compound, space group, case, expt., functional, remark, volume [Å³/atom]
WS3, "P-42_1m, #113", -, -, LDA, -, 24.6
hexagonal HfB2, -, uniaxially strained by +1.5% along [0001], unstrained HfB2 (P6/mmm): volume 9.90 Å³/atom (diffraction), PBE, -, 10.1
fluorite-type Al2Cu, Fm-3m, -, Al2Cu (I4/mcm): volume 14.96 Å³/atom (diffraction), PBE, -, 16.2
Co, Fm-3m, -, "volume 11.13 Å³/atom (291 K, diffraction)", r2SCAN, -, 10.9
Ge2SiN4, "Cc, #9", -, -, PET-OMAD-S+D3(BJ) (machine-learned potential), -, 10.6
ordered In0.5Ga0.5Se0.75Te0.25, "P3m1, #156", "(0001) biaxial strain, ε = +1%", -, PBE+D3(BJ), -, 28.6
MnO2, Pnnm, +1% uniaxial strain along [001], unstrained MnO2 (P42/mnm): volume 9.25 Å³/atom (diffraction), MACE-MPA-0 (machine-learned potential), doubtful, 9.8
ordered Hf0.5Zr0.5C, "R-3m, #166", "(0001) biaxial strain, ε = -1%", -, LDA, -, 12.1
CsK2CrO3, "Cmcm, #63", -, -, PBE+U, -, 20.5
IrSn4, Ccce, +0.75% biaxial strain in the (001) plane, unstrained IrSn4 (I41/acd): volume 22.66 Å³/atom (diffraction), r2SCAN, -, 23.5
Na3ScI6, "Fm-3m, #225", -, -, PBE, -, 42.5
Li2NbBiO6, "R3, #146", "(0001) biaxial strain, ε = +3%", -, MACE-MPA-0 (machine-learned potential), -, 13.0
AuCu3-type YPt3, -, -, volume 16.84 Å³/atom (diffraction), SevenNet-0 (machine-learned potential), -, 17.6
ordered Mg2Ge0.5Si0.5O4, "P3m1, #156", uniaxially strained by +1.6% along [0001], -, PBEsol, -, 10.8
CaZn3O4, "R3m, #160", uniaxially strained by -1.2% along [11-20], -, SevenNet-l3i5 (machine-learned potential), -, 13.6
Be12Pt, "I4/mmm, #139", uniaxially strained by +2.25% along [001], -, PBE, -, 8.6